crystal & symmetry & system & functional & remark & result & experiment \\
\hline
Ag2Ga2S3Te & P1 & - & PBEsol+D3(BJ) & - & calculated energy band gap 0.60 eV & - \\
Ga2AlAs2Sb(11-20) surface & P3m1 & 10.4 Å film & rSCAN & - & E_vac − E_CBM 4.18 eV & - \\
GaSbTe3 & R3m & freestanding sheet, 3 layers & LDA & - & calculated energy band gap 0.00 eV & - \\
wurtzite SiGe(10-10) surface & - & 3.4 Å film, hydrogen-capped & PBEsol & - & E_vac − E_CBM 3.12 eV & - \\
ZrTiS4 & P21/m & - & PBEsol & - & V/N 18.3 A^3/atom & - \\
FeCoB2 & Pmn21 & - & PBEsol & - & density of states N(E) averaged over approximately EF ± 0.2 eV 0.631 states/eV per atom; electron spin polarization in an energy window around EF -68.16 %; largest on-site spin moment 1.059 μ_B & - \\
AlGa3O6 & Cm & - & revPBE & doubtful: it includes the strain energy of another functional's geometry & mixing energy relative to Al2O3 and Ga2O3 in the C2/m structure 14.61 meV/atom & - \\
YPtCu4 & F-43m & Cu(Y)^0, 24-atom cell & LDA & - & density of states N(E) averaged over approximately EF ± 0.4 eV 0.417 states/eV per atom & - \\
YCo2B2(101) surface & I4/mmm & 10.0 Å film & PBE & - & density of states N(E) averaged over approximately EF ± 0.2 eV 0.489 states/eV per atom & - \\
InGa2AlO6 & Cm & - & PBE & - & conduction-band effective mass 0.26 mₑ & - \\
Janus SnSSe & P3m1 & sheet, 5 layers & HSE06@PBE & - & calculated minimum direct energy gap 1.297 eV & - \\
Ag2In2AsBr & Pmn21 & V(In)^0 (next to 2 Ag and 2 As), 24-atom cell & PBEsol & - & mean radial displacement of the defect's first coordination shell (positive outward) -0.100 Å; maximum host-atom displacement 0.398 Å & - \\
r-boron nitride & - & freestanding sheet, 1 layer & vdW-DF2 & - & VBM depth below vacuum 6.05 eV & - \\
InGaSe3 & R32 & Si substituting for Ga, 1 in 6 & r2SCAN & - & substitution energy E_sub 1.30 eV & - \\
ZrWN2(11-20) surface & P-6m2 & 3.6 Å film & BLYP & doubtful: it includes the strain energy of another functional's geometry & E_surf 0.83 J m-2 & - \\
hexagonal titanium diboride(11-20) surface & - & 9.1 Å film & LDA & - & density of states N(E) averaged over approximately EF ± 0.2 eV 0.461 states/eV per atom & - \\
argutite (germanium dioxide) & - & N(O), 1 in 16 & r2SCAN & doubtful & largest on-site spin moment 0.626 μ_B & - \\
PdSbSe & P213 & neutral Pd-on-Se antisite, 24-atom cell & r2SCAN & - & density of states N(E) averaged over approximately EF ± 0.4 eV 0.400 states/eV per atom & - \\
Na3ZrF8 & Cmcm & neutral Na vacancy (site 2 of 2), 24-atom cell, from the pure elements & BLYP & doubtful: it includes the strain energy of another functional's geometry & E_f 5.98 eV & - \\
W2AlGaB2 & C2 & Pb(Al), 1 in 5 & PBE & - & density of states N(E) averaged over approximately EF ± 0.4 eV 0.243 states/eV per atom & - \\
nickel monoaluminide (NiAl) & - & (110) surface slab, about 8 Å thick, with Mn for the outermost Al & LDA & - & magnetic moment per atom 1.01 μB per atom & - \\
Ga2Te2S & Cc & V(Ga)^0 (next to 2 S and 2 Te), 40-atom cell & LDA & doubtful: the moment doesn't fit the electron count, so bands are partly filled on this k-mesh & total magnetic moment per cell 0.600 μ_B; largest on-site spin moment 0.202 μ_B & - \\
VWMoSi6(100) surface & Fmm2 & 6.8 Å film & PBE & - & E_surf 2.16 J m-2 & - \\
magnesium metavanadate (MgV2O6) & C2/m & - & r2SCAN & - & V/N 13.0 A^3/atom & volume = 11.28 Å³/atom (diffraction) \\